Calculated properties

| Crystal | Space group | System | Theory | Remark | Result | experimental value |
|---|---|---|---|---|---|---|
| Sr2VNbO6 | C2/m | alternating spin-up and spin-down (010) planes | DFT-PBEsol | - | mean atomic volume 12.0 Å^3/atom | - |
| Cd3SnPb2As3Sb3 | Cm | - | r2SCAN+SOC | - | density of electronic states g(E) within roughly 0.4 eV on either side of the Fermi level 0.135 states/eV per atom | - |
| TaVSi3C5 | Cm | - | DFT-r2SCAN | - | formation energy -0.06 eV atom⁻¹ | - |
| NaLa2TlSe3S | P1 | - | PET-MAD-S 1.6 (machine-learned potential) | - | v_t (polycrystal) 1.893 km s⁻¹; Debye temperature Θ_D from the average sound velocity 202.0 K | - |
| La5Nb2O12 | C2/m | +2.25% uniaxial strain along [100] | MACE-MPA-0 (machine-learned potential) | - | mean atomic volume 15.8 Å^3/atom | - |
| ScNi2 | Fd-3m | [001] axis strained uniaxially by -1% | DFT-HSE06 | - | calculated bandgap energy 0.00 eV | - |
| Hf2Zr3N4 | P-3m1 | (0001) plane strained biaxially by +3% | r2SCAN-L | - | elastic strain energy 29.10 meV atom⁻¹; average in-plane normal stress (+ tensile, − compressive) 11.47 GPa | - |
| Ni3Sn | Fm-3m | at 4 GPa | MACE-MPA-0 (machine-learned potential) | - | mean atomic volume 12.7 Å^3/atom | Ni3Sn (Fm-3m) at ambient pressure: volume = 13.37 Å³/atom (diffraction) |
| Fe2Ni | P-3m1 | (11-20) plane strained biaxially by -1% | PET-OMat-S (machine-learned potential) | - | elastic strain energy 2.307 meV atom⁻¹; average in-plane normal stress (+ tensile, − compressive) -3.328 GPa | - |
| ordered Mg0.5Zn0.5In | R-3m | - | DFT (LDA) | doubtful | avg. Fermi velocity v_F 11.01 10⁵ m/s | - |
| POCl3 | Pmn21 | - | HSE06+D3 | - | calculated direct band gap 6.497 eV; median photon energy of the optical transitions 11.88 eV | - |
| Sc5BiTe4 | Immm | - | SCAN+rVV10 | - | mean atomic volume 25.5 Å^3/atom | - |